{"compound": "TiNiGeSi", "space_group": "Pmn21", "method": "revPBE", "N(E) within ~0.2 eV of E_F [states/eV per atom]": 0.354}
{"compound": "BeIn2P2S", "space_group": "P-6m2, No. 187", "system": "on the lattice of BeLu2P2S", "method": "r2SCAN meta-GGA", "mean nearest-neighbour distance [angstrom]": 2.376, "avg. NN distance at the In site (6 neighbors) [angstrom]": 2.786}
{"compound": "HfZr2SiO8", "space_group": "Pmm2, No. 25", "method": "RPBE", "calculated bandgap [eV]": 1.56}
{"compound": "ZrGe3O8", "space_group": "Immm, No. 71", "method": "r2SCAN meta-GGA", "density [g/cm³]": 5.878, "mean nearest-neighbour distance [angstrom]": 1.909, "a [angstrom]": 5.984, "cell parameter along the b axis [angstrom]": 6.337, "cell length c [angstrom]": 6.512, "avg. NN distance at the Ge site (6 neighbors) [angstrom]": 1.920}
{"compound": "CaTiO3", "space_group": "Pm-3m, No. 221", "system": "on the lattice of SrTiO3", "method": "HSE03", "calculated E_g (direct) [eV]": 3.598, "experiment": "unstrained CaTiO3 (orthorhombic perovskite, Pnma): smallest direct gap = 3.5 eV (Gamma-Gamma, approximate)"}
{"compound": "GaAlN2", "space_group": "P3m1, No. 156", "system": "-0.5% biaxial strain in the (0001) plane", "method": "DFT (PBE)", "calculated E_g (direct) [eV]": 2.738}
{"compound": "BiAlO3", "space_group": "Imma, No. 74", "method": "DFT (PBEsol)", "average volume per atom [Å³/atom]": 10.7}
{"compound": "L12 Pt3Fe", "space_group": "Pm-3m", "method": "DFT (PBE)", "remark": "not the ground state", "magnetic moment [Bohr magnetons per atom]": 1.04, "experiment": "Fe0.25Pt0.75 (alloy, Fm-3m): saturation moment per atom = 0.94 μB (4.2 K, magnetization)"}